YZnPO [P4/nmm] / AM05 (remark: doubtful: it includes the strain energy of another functional's geometry) / formation energy: -1.86 eV per atom
RbAg2YCl6 [R-3] / GW (G₀W₀@HSE06) / calculated band gap: 5.92 eV
K3InP2 [Ibam] / r2SCAN (remark: doubtful) / static dielectric constant: 12.4
TlPF6 [R-3m], +1.6% biaxial strain in the (0001) plane / PBEsol / calculated band gap: 6.07 eV
CaPdGa2Ge [I4mm] / PET-OMat-S (machine-learned potential) / shear modulus (Hill average): 25.30 GPa / Young's modulus (Hill average): 67.70 GPa / elastic constant C11: 87.62 GPa / elastic constant C12: 45.79 GPa / elastic constant C13: 65.04 GPa / elastic constant C33: 125.7 GPa
MgZn2Se2Te [P3m1] / PBEsol / formation energy: -0.66 eV per atom
Cu2HgZrSe2Te2 [Fmm2] / r2SCAN / density: 6.332 g/cm³ / mean distance to the nearest neighbour: 2.528 Å / lattice constant a: 8.450 Å / lattice constant b: 8.598 Å / lattice constant c: 12.02 Å / mean distance from the Zr site to its 4 nearest neighbours: 2.668 Å
In2Al2PSb2As [Pmm2] / PBEsol / volume: 27.7 Å³ per atom
CaYCuGa [F-43m] / WC / density of states within about 0.2 eV of the Fermi level: 0.607 states/eV per atom / mean Fermi velocity: 4.665 10⁵ m/s
Co3IrSb4TeSe3 [R3] / vdW-DF / electron effective mass: 0.48 electron masses
alpha-quartz GeO2 / PBEsol / formation energy: -1.66 eV per atom; vs lab value: formation enthalpy = -551 kJ/mol, or -1.904 eV/atom (hexagonal, 298 K)
RbKAgP [P2_1/m] / HSE06 / calculated band gap: 1.82 eV
SnSi4Ge2C [Cm] / PET-OMAD-S (machine-learned potential) / bulk modulus: 89 GPa
La2GaSi2Ge [P-6m2] / MS1 / volume: 22.4 Å³ per atom
NbIrGe [P-6m2] / PBEsol / formation energy: -0.60 eV per atom
BaZrAs2O8 [C2/m], keeping the BaTiAs2O8 lattice / AM05 / calculated band gap: 4.04 eV
CoPt8 [I4/mmm], +0.75% biaxial strain parallel to (001) / MEAM (force field) / volume: 14.8 Å³ per atom
CuGaS2 [P-4m2], keeping the CuGaSe2 lattice / GW (G₀W₀@r²SCAN) / calculated band gap: 0.51 eV; vs lab value: unstrained CuGaS2 (I-42d): band gap = 2.5 eV (10 K, free-exciton photoluminescence)
EuZn2GaSi [I4mm] / HISS / volume: 19.1 Å³ per atom
MgHgO2 [Pmmn] / PET-OMAD-S (machine-learned potential) (remark: without LO-TO splitting) / highest zone-center phonon: 571 cm⁻¹
LaAl2LuO6 [P3m1] / LDA / volume: 11.8 Å³ per atom
RaInO6I [P312] / r2SCAN / electron effective mass: 0.46 electron masses
Ag2Ga3Al3 [R32] / PBEsol / bulk modulus: 83 GPa
AuCu4 [I4/m] / PBEsol (remark: without LO-TO splitting) / highest zone-center phonon: 216 cm⁻¹